Computed values

Crystal & Space group & Functional & Atomic volume [Å³ per atom] & experiment \\
\hline
orthorhombic PdCs$_2$Te & Cmcm & HSE06 & 40 & - \\
triclinic Li$_2$NaK$_3$P$_{18}$ & P1 & HSE06 & 26 & - \\
hexagonal Ru$_7$W & P$\bar{6}$m2 & r2SCAN & 14 & - \\
tetragonal FeMn$_8$Ge$_7$N$_{16}$ & P$\bar{4}$ & r2SCAN & 12 & - \\
MnCe3C3 & Cmcm & r2SCAN & 17 & - \\
monoclinic Os$_4$Ni$_2$Sc$_3$ & C2/m & r2SCAN & 16 & - \\
CuVO2 & C2/m & r2SCAN+U & 11 & - \\
rhombohedral YSr$_4$N$_3$ & R$\bar{3}$m & r2SCAN & 25 & - \\
orthorhombic Cu$_2$Se$_3$ & Fdd2 & r2SCAN+rVV10 & 20 & - \\
cubic Ni$_2$MgGe & Fm$\bar{3}$m & r2SCAN & 12 & - \\
trigonal BeRe$_2$B$_3$ & P3m1 & r2SCAN & 9 & - \\
Cu9Au5 & R-3m & r2SCAN & 14 & - \\
trigonal GaGe$_2$SbTe$_6$ & P$\bar{3}$1c & r2SCAN+rVV10 & 31 & - \\
PF3 & R3m & HSE06+D3 & 26 & - \\
trigonal Hf$_{16}$Ga$_7$N$_{16}$Cl$_{16}$ & P$\bar{3}$ & r2SCAN+rVV10 & 18 & - \\
monoclinic CuO (copper(II) oxide) & C2/c & r2SCAN+U & 10 & CuO (Cc): volume 10.19 Å³/atom (diffraction) \\